triclinic RhClF₈ [P-1]
functional: r2SCAN+rVV10
calculated band gap: 0.40 eV

triclinic CoH₄C₆O₃ [P-1]
functional: HSE06 hybrid DFT
calculated band gap: 4.24 eV

CuMgF5 [P21/c]
functional: r2SCAN meta-GGA
calculated band gap: 1.71 eV

1T-vanadium disulfide [P-3m1]
functional: HSE06 hybrid DFT
calculated band gap: 0.40 eV

monoclinic SrCaNiWO₆ [Pc]
functional: r2SCAN+U
calculated band gap: 3.55 eV

triclinic Li₅Cr₂V₃O₁₀ [P-1]
functional: HSE06 hybrid DFT
calculated band gap: 2.78 eV

triclinic Fr₃Pu₂Cl₈ [P-1]
functional: r2SCAN+U
calculated band gap: 0.27 eV

cubic SrAg₃O₄ [Pm-3n]
functional: HSE06 hybrid DFT
calculated band gap: 0.00 eV

rhombohedral PuIClF [R3m]
functional: HSE06 hybrid DFT
calculated band gap: 2.67 eV

monoclinic Rb₂NaLaBr₆ [P2₁/c]
functional: r2SCAN+rVV10
calculated band gap: 4.66 eV

monoclinic C₅H₁₀ [P2₁/c]
functional: r2SCAN+rVV10
calculated band gap: 7.08 eV

monoclinic K₂ScF₅ [C2/m]
functional: HSE06 hybrid DFT
calculated band gap: 9.24 eV

triclinic Mg₄In₂Sn₃ [P-1]
functional: r2SCAN meta-GGA
calculated band gap: 0.00 eV

orthorhombic Tl₃TaSe₂S₂ [Fmm2]
functional: HSE06 hybrid DFT
calculated band gap: 2.55 eV

orthorhombic VFe₂Rh₃ [Cmmm]
functional: r2SCAN meta-GGA
calculated band gap: 0.00 eV

Sr8Cu2Au [C2/m]
functional: r2SCAN meta-GGA
calculated band gap: 0.00 eV

monoclinic C₉H₁₁FN₂O₅ [P2₁]
functional: HSE06 hybrid DFT
calculated band gap: 4.62 eV

orthorhombic CeBr₃ (cerium bromide) [Cmcm]
functional: r2SCAN+rVV10
calculated band gap: 1.02 eV
measured: CeBr3 (P63/m): optical gap 3.6 eV (film, lowest absorption peak)

tetragonal TlAgI₂ [I4/mcm]
functional: GW (G0W0 from r2SCAN)
calculated band gap: 2.71 eV

Zn2MnPN4 [I-42m]
functional: HSE06 hybrid DFT
calculated band gap: 1.05 eV

Hf7P4 [C2/m]
functional: r2SCAN meta-GGA
calculated band gap: 0.00 eV

orthorhombic Li₄PdSn [Cmcm]
functional: HSE06 hybrid DFT
calculated band gap: 0.00 eV

tetragonal Ca₃Mn₂O₇
functional: HSE06 hybrid DFT
calculated band gap: 2.37 eV
measured: Ca3Mn2O7 (Cmc21): band gap 1.29 eV (polycrystal, 295 K, diffuse reflectance)

monoclinic Ce₂TaMoN₆ [P2₁/c]
functional: r2SCAN meta-GGA
calculated band gap: 0.00 eV

trigonal K₃AcPu₂O₉ [P3m1]
functional: HSE06 hybrid DFT
calculated band gap: 2.45 eV

PbFCl-type samarium oxychloride
functional: HSE06 hybrid DFT
remark: 4f levels left out
calculated band gap: 6.20 eV
measured: optical gap 4.74 eV (tetragonal layered, DyOCl-type, powder, diffuse reflectance spectroscopy)

monoclinic Pd₆Au₃In [P2₁/m]
functional: HSE06 hybrid DFT
calculated band gap: 0.00 eV

tetragonal ordered Cs₀.₅Na₀.₅Br [P4/nmm]
functional: HSE06 hybrid DFT
calculated band gap: 5.33 eV

trigonal BaMg₅Bi₄ [P-3m1]
functional: HSE06 hybrid DFT
calculated band gap: 0.59 eV

orthorhombic Hg(NO₃)I (mercury(II) iodide nitrate) [Pnma]
functional: HSE06 hybrid DFT
calculated band gap: 3.62 eV

Gd2Zr2O7 [Fd-3m]
functional: HSE06 hybrid DFT
calculated band gap: 4.60 eV

orthorhombic ZnFeRhO₄ [Imma]
functional: HSE06 hybrid DFT
calculated band gap: 2.31 eV